formula	symmetry	case	functional	remark	result	expt.
ordered CdS0.5Se0.5	#160	-	SevenNet-0+D3(BJ) (machine-learned potential)	-	cell volume per atom 27.0 Å³/atom	-
Ru2Nb3N5	#166	-	DFT (PBE)	-	electronic density of states near the Fermi level (within about 0.2 eV) 0.337 states/eV per atom	-
InBSF4	#216	in the InBSeF4 lattice	DFT-LDA	-	calculated band gap 0.00 eV	-
RbKMn4As4	Cmmm	-	DFT (PBE)	-	magnetization M 0.00 μB/atom	-
ZrSSe	P3m1	-	optB88-vdW	without LO-TO splitting	highest phonon wavenumber at q = 0 (without LO–TO splitting) 302 1/cm	-
FeCo2NiB2	#8	(010) in-plane biaxial strain of +2%	LAK	-	magnetization M 0.98 μB/atom	-
ordered BaZr0.5Ti0.5O3	#225	+2% (001) biaxial strain, out-of-plane dimension fixed	rigid-ion Morse (force field)	-	lowest ω_opt(Γ) (< 0 if imaginary) 112.6 1/cm	-
α-cristobalite-like CO2	#92	-	DFT (PBE)	-	cell volume per atom 7.8 Å³/atom	CO2 (Pa-3): volume 14.82 Å³/atom (150 K, diffraction)
ordered W0.5Mo0.5S2	#187	uniaxially strained by +1% along [1-100]	PBE+D3(BJ)	without LO-TO splitting	highest phonon wavenumber at q = 0 (without LO–TO splitting) 465 1/cm	-
HfMoN2	#156	-	PET-OMat-S (machine-learned potential)	-	stiffness matrix element C44 172.5 GPa; Poisson's ratio (Hill) 0.271; aggregate compressional wave velocity VP 6.429 km/s; transverse sound velocity vt of the polycrystalline aggregate 3.606 km/s; Debye temperature (elastic) 535.9 K	-
MnSnS3	#146	-	DFT (PBE)	-	formation enthalpy -0.44 eV atom⁻¹	-
PbSi3C2Ge2	P3m1	-	TPSS	doubtful: it includes the strain energy of another functional's geometry	formation enthalpy 0.21 eV atom⁻¹	-